Simulation summary

Task: estimate the r2SCAN+rVV10 result for BaTe (#166).
Answer: mass per unit volume 5.10 g cm⁻³ and atomization energy per atom 4.44 eV atom⁻¹
Experiment gives BaTe (Fm-3m) a density of 5.13 g/cm³ (298 K) and a cohesive energy of 707 kJ/mol (heats of formation).

Q: What does r2SCAN give for KSbS2 (P1)?
A: The net spin moment is 0.00 μB/atom.

Task: estimate the r2SCAN+U result for Ni3SiO5 (#12).
Answer: net spin moment 0.00 μB/atom

Q: What does r2SCAN give for the (0 0 1) surface plane of Mn2Rh3AgIn2 (#59)?
A: The work function φ is 4.61 eV.

Task: estimate the r2SCAN result for La47MgNi15O (#8) (remark: the magnetic order is undecided).
Answer: maximum on-site magnetic moment 0.10 μB, μ_0M_s 0.02 T and spin polarization ratio at the Fermi energy (absolute value) 2 %

Task: estimate the r2SCAN result for Ca2PdAu (#38).
Answer: mass per unit volume 6.56 g cm⁻³, ΔE vs. competing phases -11 meV/atom, atomization energy per atom 3.71 eV atom⁻¹ and Fermi-level density of states 0.38 per eV per atom

Q: What does r2SCAN give for Ag6Ga7O14 (#148)?
A: The net spin moment is 0.03 μB/atom.

Q: What does HSE06 give for BaSrAl2Si2N6 (#26)?
A: The theoretical E_g is 3.78 eV.

Q: What does r2SCAN+U give for Fe7In(P2O7)4 (#1)?
A: The net spin moment is 0.00 μB/atom.

Q: What does r2SCAN give for Rb4BaCaH8 (#53)?
A: The formation energy from the elements is -0.37 eV atom⁻¹.

Task: estimate the r2SCAN result for the (1 0 -1) surface plane of NaPt8 (#12).
Answer: surface energy σ 1.51 J m⁻²

Q: What does r2SCAN+rVV10 give for La2Sb (I4/mmm)?
A: The mass per unit volume is 7.14 g cm⁻³, the ΔE vs. competing phases is 153 meV/atom, the atomization energy per atom is 4.69 eV atom⁻¹ and the Fermi-level density of states is 0.87 per eV per atom.

Q: What does r2SCAN give for a neutral V_N center in Sr12GeAs3N4 (#204)?
A: The change in net magnetic moment per vacancy is 0.00 μB.

Task: estimate the r2SCAN+U, scaled to measurement result for Ca6GeO8 (#225).
Answer: Mn²⁺ luminescence energy from r2SCAN+U 1.94 eV

Task: estimate the r2SCAN result for Mn3GeAs2 (P63/mmc).
Answer: maximum on-site magnetic moment 3.73 μB, μ_0M_s 1.18 T, spin polarization ratio at the Fermi energy (absolute value) 20 % and E(lowest non-FM order) − E(FM) 12 meV per magnetic atom

Task: estimate the r2SCAN+U result for Nd3Cu2Sc(SO4)4(TeO3)4 (#1).
Answer: incompressibility 51 GPa

Task: estimate the r2SCAN+rVV10 result for Mg8Hg22BeRhSe32 (#1).
Answer: formation energy from the elements -0.52 eV atom⁻¹

Task: estimate the r2SCAN result for CoRu3 (#194).
Answer: incompressibility 288 GPa

Q: What does r2SCAN+rVV10 give for Mg4SnAs4 (#62)?
A: The mass per unit volume is 3.94 g cm⁻³, the ΔE vs. competing phases is 49 meV/atom and the atomization energy per atom is 3.12 eV atom⁻¹.

Task: estimate the G₀W₀@r2SCAN result for Al4Ge3Sb4SiO24 (Pmm2).
Answer: theoretical fundamental band gap from G₀W₀ 5.02 eV

Task: estimate the r2SCAN+rVV10 result for NaLiAl2Te4 (#82).
Answer: net spin moment 0.00 μB/atom

Task: estimate the G₀W₀@r2SCAN result for Bi6NbO8Cl7 (P21/m).
Answer: theoretical fundamental band gap from G₀W₀ 3.31 eV

Task: estimate the HSE06 result for Pb4BiMg2Nb3O20 (#8).
Answer: theoretical smallest valence-to-conduction band separation at the same k-point 1.07 eV and theoretical band gap with SOC 1.11 eV

Q: What does r2SCAN+rVV10 give for KMo3Te3 (#176)?
A: The net spin moment is 0.00 μB/atom.

Q: What does r2SCAN give for Er3Zn4Si4 (#12)?
A: The mass per unit volume is 7.16 g cm⁻³ and the Fermi-level density of states is 0.346 per eV per atom.

Task: estimate the r2SCAN result for Na2SrLa2CdTe2O12 (P1).
Answer: rigidity modulus 49 GPa and elastic modulus (E) 124 GPa

Q: What does r2SCAN give for Fe5Al4 (I4/mmm)?
A: The formation energy from the elements is -0.17 eV atom⁻¹.

Task: estimate the r2SCANh result for Ca3CuGa2P3S (R3m).
Answer: net spin moment 0.00 μB/atom

Task: estimate the HSE06 result for Pb3ZrTi2O9 (#25).
Answer: theoretical smallest valence-to-conduction band separation at the same k-point 3.63 eV and theoretical band gap with SOC 3.24 eV

Q: What does r2SCAN+rVV10 give for InAlSi2Se6 (#127)?
A: The mass per unit volume is 3.88 g cm⁻³, the ΔE vs. competing phases is 64 meV/atom and the atomization energy per atom is 3.82 eV atom⁻¹.

Task: estimate the r2SCAN result for HoOF (Pnma).
Answer: formation energy from the elements -4.23 eV atom⁻¹
When HoOF (R-3m) is measured, the formation enthalpy is -1220 kJ/mol (powder, 298 K, oxide melt drop solution calorimetry).

Q: What does r2SCAN+U give for Y2Hf2O7 pyrochlore?
A: The formation energy from the elements is -3.93 eV atom⁻¹.